Computed values

At the PBE+D3 level, Ba3ZnSb2O9 (P63/mmc) shows a volume of 14.5 Å³/atom. Experimentally, it has a volume of 14.29 Å³/atom (diffraction). According to DFT-PBE, Rb2Zn3(SeO3)4 (P21/c) has a volume of 19.1 Å³/atom. As measured, it has a volume of 17.32 Å³/atom (293 K, diffraction). At the BEEF-vdW level, potassium lead chloride (P21/c) shows a volume of 30.3 Å³/atom. Experiment gives it a volume of 27.44 Å³/atom (diffraction). According to DFT-PBE, K3B6O10Br (R3m) has a volume of 13.6 Å³/atom. Experiment gives it a volume of 13.08 Å³/atom (293 K, diffraction). At the r2SCAN-L level, NbPt3 (P21/m) shows a volume of 16.0 Å³/atom. As measured, it has a volume of 15.35 Å³/atom (diffraction). At the r2SCAN+rVV10 level, zinc orthosilicate (R-3) shows a volume of 12.3 Å³/atom. In the lab, it shows a volume of 12.52 Å³/atom (diffraction). According to PBE0, pyrochlore ytterbium dititanate has a volume of 11.4 Å³/atom. In the lab, it shows a volume of 11.68 Å³/atom (diffraction). According to HSEsol, orthorhombic calcium zirconium trioxide has a volume of 12.6 Å³/atom. Experimentally, it has a volume of 12.87 Å³/atom (diffraction). At the r2SCAN0 level, C (Fd-3m) shows a volume of 5.5 Å³/atom. Experimentally, it has a volume of 5.67 Å³/atom (313 K, diffraction). According to vdW-DF-cx, chromium monoboride (Cmcm) has a volume of 8.2 Å³/atom. Experiment gives it a volume of 8.55 Å³/atom (diffraction). According to BEEF-vdW, filled skutterudite CeFe4P12 has a volume of 13.9 Å³/atom. According to PBE0, C15 ZrZn2 (Fd-3m) has a volume of 16.8 Å³/atom. In experiments on ZrZn2 (Fd-3m), the volume is 16.86 Å³/atom (diffraction).